revTPSS gives SnSi7C8 (space group R3m) (+2.4% shear strain between [0001] and [1-100]) a hole mass (harmonic mean over directions) of 0.595 m_e.
LAK predicts that Ni₃Si₂ (space group P6̄m2) has a volume of 12.2 Å³/atom.
PBE gives GeBi₂SeTe₃ (space group Imm2) a volume of 34.4 Å³/atom.
PBE gives a 2D sheet of Sn₂SSe an energy of formation of -0.39 eV/atom.
PBE predicts that VN (space group P6₃/mmc) ((0001) in-plane biaxial strain of +0.5%) has a volume of 8.6 Å³/atom. Measurements on unstrained VN (Fm-3m) find a volume of 8.79 Å³/atom (diffraction).
rev-vdW-DF2 predicts that Al₂PCl (space group P3m1) has a mean electron mass of 0.36 m_e.
r2SCAN gives cubic ZnS ((111) in-plane biaxial strain of -0.5%) a calculated band gap of 2.73 eV. As measured, unstrained ZnS (zincblende, F-43m) has a band gap of 3.68 eV (300 K).
HSE06 predicts that a 2D sheet of CdI₂ has an ionization energy of 6.95 eV.